Crystal; Space group; Case; Method; Result; experiment
Fe6ZnGe; P2/m; -; DFT (PBE); "crystallographic density D_x 7.996 g/cc; mean NN distance 2.469 Å; a 2.557 Å; unit cell dimension b 7.912 Å; unit-cell parameter c 4.964 Å; conventional-cell β 102.0 degrees"; -
Au2PbGeSe4; I-4; -; RPBE; volume 31.5 A^3/atom; -
Co2PtAl; Pmmm; +1.6% biaxial strain in the (100) plane, other dimensions held; MACE-MPA-0 (machine-learned potential); "ΔE vs. the undeformed cell 9.584 meV per atom; mean biaxial stress (tension positive) 7.176 GPa"; -
InSb; C2/m; -; TPSS; volume 27.0 A^3/atom; InSb (F-43m): volume = 34.12 Å³/atom (diffraction)